tetragonal PdSn3Sr (I4mm, no. 107) / r2SCAN / bulk modulus: 64 GPa
orthorhombic C6H8MnN10O2 (Aea2, no. 41) / r2SCAN+rVV10 / bulk modulus: 32 GPa
scheelite-type O4SmV / r2SCAN / bulk modulus: 152 GPa [experimental value: bulk modulus 133 GPa (powder, high-pressure XRD in methanol-ethanol-water)]
monoclinic CaO3S (P2_1/c, no. 14) / r2SCAN / bulk modulus: 70 GPa
tetragonal CaNi4P3 (P4/mmm, no. 123) / r2SCAN / bulk modulus: 145 GPa
trigonal AsBaO6Ta (P312, no. 149) / r2SCAN / bulk modulus: 106 GPa
trigonal CuNiSn2 (P-3m1, no. 164) / r2SCAN / bulk modulus: 107 GPa
tetragonal Ag3CuLa4 (P4/mmm, no. 123) / r2SCAN / bulk modulus: 54 GPa